At the PET-OMat-S (machine-learned potential) level, TaNbVN₃ in P3m1, #156 (remark: without LO-TO splitting) shows a highest phonon wavenumber at q = 0 (without LO–TO splitting) of 637 1/cm.
According to MACE-MPA-0 (machine-learned potential), BaReO₃ in P6₃mc, #186 (remark: doubtful: it relaxed to a cell whose proportions differ from the given one's by over 8%; without LO-TO splitting) has a highest phonon wavenumber at q = 0 (without LO–TO splitting) of 620 1/cm.
According to GGA-PBE, LaScAl₂O₆ in Imm2, #44 (remark: without LO-TO splitting) has a highest phonon wavenumber at q = 0 (without LO–TO splitting) of 723 1/cm.
According to PET-OMAD-S+D3(BJ) (machine-learned potential), ScSbSe₂Te in R3m, #160 (remark: without LO-TO splitting) has a highest phonon wavenumber at q = 0 (without LO–TO splitting) of 261 1/cm.
In experiments on Si3N4 (P63/m) at ambient pressure, the highest zone-centre phonon is 1047 cm⁻¹ (Raman). According to GGA-PBEsol, beta-Si₃N₄ (P = 15 GPa) (remark: without LO-TO splitting) has a highest phonon wavenumber at q = 0 (without LO–TO splitting) of 1110 1/cm.
At the PET-OMat-S (machine-learned potential) level, HgZnSeTe in Amm2 (remark: without LO-TO splitting) shows a highest phonon wavenumber at q = 0 (without LO–TO splitting) of 184 1/cm.
At the GGA-PBEsol level, RbPb₂PBr₂ in P-6m2, #187 (remark: without LO-TO splitting) shows a highest phonon wavenumber at q = 0 (without LO–TO splitting) of 206 1/cm.
At the r²SCAN+rVV10 level, Pb3ZnO4 in P4/mmm (remark: without LO-TO splitting) shows a highest phonon wavenumber at q = 0 (without LO–TO splitting) of 580 1/cm.
According to MACE-MPA-0+D3(BJ) (machine-learned potential), HfZrO₄ in P-4m2, #115 ((001) plane strained biaxially by +2.4%) (remark: without LO-TO splitting) has a highest phonon wavenumber at q = 0 (without LO–TO splitting) of 619 1/cm.
At the GGA-PBEsol level, NiAg3 in P4/mmm (-1% uniaxial strain along [110]) (remark: without LO-TO splitting) shows a highest phonon wavenumber at q = 0 (without LO–TO splitting) of 223 1/cm.
At the PET-OMat-S+D3(BJ) (machine-learned potential) level, InSb₃Se₂Te₄ in Pm, #6 (remark: without LO-TO splitting) shows a highest phonon wavenumber at q = 0 (without LO–TO splitting) of 174 1/cm.
According to MACE-MPA-0 (machine-learned potential), HfZrGe₂O₈ in Amm2, #38 (remark: without LO-TO splitting) has a highest phonon wavenumber at q = 0 (without LO–TO splitting) of 776 1/cm.
According to MACE-MPA-0+D3(BJ) (machine-learned potential), LiBiZr₂S₆ in Pmm2, #25 (remark: without LO-TO splitting) has a highest phonon wavenumber at q = 0 (without LO–TO splitting) of 393 1/cm.
At the LDA level, Ac₂ZnPb in Fm-3m, #225 (remark: without LO-TO splitting) shows a highest phonon wavenumber at q = 0 (without LO–TO splitting) of 92 1/cm.
According to GGA-PBE, CdSnF₆ in R-3, #148 (remark: without LO-TO splitting) has a highest phonon wavenumber at q = 0 (without LO–TO splitting) of 568 1/cm.
At the PET-OMat-S (machine-learned potential) level, an isolated sheet of GeSnS₂Se₂ (at the lattice parameters of ZrSnS₂Se₂) (remark: without LO-TO splitting) shows a highest phonon wavenumber at q = 0 (without LO–TO splitting) of 317 1/cm.
According to PET-OMAD-S (machine-learned potential), CoNiAl₂ in P4/mmm, #123 ((100) plane strained biaxially by +1.2%) (remark: without LO-TO splitting) has a highest phonon wavenumber at q = 0 (without LO–TO splitting) of 361 1/cm.
According to GGA-PBE, RbLiCu2Te2 in P-3m1 (remark: without LO-TO splitting) has a highest phonon wavenumber at q = 0 (without LO–TO splitting) of 264 1/cm.
At the WC level, CsLi3S2 in P-3m1 (remark: without LO-TO splitting) shows a highest phonon wavenumber at q = 0 (without LO–TO splitting) of 681 1/cm.
At the PET-OMAD-S (machine-learned potential) level, In₃GaAs₃Sb in Pm, #6 (remark: without LO-TO splitting) shows a highest phonon wavenumber at q = 0 (without LO–TO splitting) of 219 1/cm.
In the lab, unstrained Se (trigonal, P3121) shows a highest zone-centre phonon of 238 cm⁻¹ (A1 mode, Raman). According to r²SCAN+rVV10, trigonal Se in P3₂21, #154 (-2.25% strain applied along the [11-20] axis) (remark: doubtful: it relaxed to a cell whose proportions differ from the given one's by over 8%; without LO-TO splitting) has a highest phonon wavenumber at q = 0 (without LO–TO splitting) of 229 1/cm.
Measurements on FeSi (P213) find a highest zone-centre phonon of 436 cm⁻¹ (cubic B20, Raman scattering). According to LDA, epsilon-FeSi in P2₁3, #198 (remark: without LO-TO splitting) has a highest phonon wavenumber at q = 0 (without LO–TO splitting) of 487 1/cm.
At the GFN1-xTB (tight binding) level, Ti2CN in P4/mmm (at 2 GPa) (remark: without LO-TO splitting) shows a highest phonon wavenumber at q = 0 (without LO–TO splitting) of 512 1/cm.
According to GFN1-xTB (tight binding), SnGe in C2/m (+2.25% biaxial strain in the (001) plane) (remark: without LO-TO splitting) has a highest phonon wavenumber at q = 0 (without LO–TO splitting) of 215 1/cm.
According to r²SCAN+D3(BJ), LuCu₂InO₄ in P-3m1, #164 (remark: without LO-TO splitting) has a highest phonon wavenumber at q = 0 (without LO–TO splitting) of 746 1/cm.
At the GFN1-xTB (tight binding) level, Ga₂PAs in Pm, #6 (remark: without LO-TO splitting) shows a highest phonon wavenumber at q = 0 (without LO–TO splitting) of 323 1/cm.
At the PET-MAD-S 1.6 (machine-learned potential) level, In₂GaAlN₄ in P2₁, #4 (remark: without LO-TO splitting) shows a highest phonon wavenumber at q = 0 (without LO–TO splitting) of 715 1/cm.
At the MACE-MPA-0 (machine-learned potential) level, YInAlN₃ in P2₁, #4 (remark: without LO-TO splitting) shows a highest phonon wavenumber at q = 0 (without LO–TO splitting) of 640 1/cm.
At the GGA-PBEsol level, HfSiC₂ in P6₃mc, #186 (at the lattice parameters of TiSiC₂) (remark: without LO-TO splitting) shows a highest phonon wavenumber at q = 0 (without LO–TO splitting) of 946 1/cm.
According to optB88-vdW, an isolated sheet of ScSbSeTe₂ (both in-plane lattice constants changed by +2.4%) (remark: without LO-TO splitting) has a highest phonon wavenumber at q = 0 (without LO–TO splitting) of 227 1/cm.
According to PET-OMat-S (machine-learned potential), MgFeF₄ in Cmmm, #65 (-1.5% strain applied along the [001] axis) (remark: without LO-TO splitting) has a highest phonon wavenumber at q = 0 (without LO–TO splitting) of 484 1/cm.
According to PET-OMat-S (machine-learned potential), γ′-Fe₄C in Pm-3m, #221 (remark: without LO-TO splitting) has a highest phonon wavenumber at q = 0 (without LO–TO splitting) of 655 1/cm.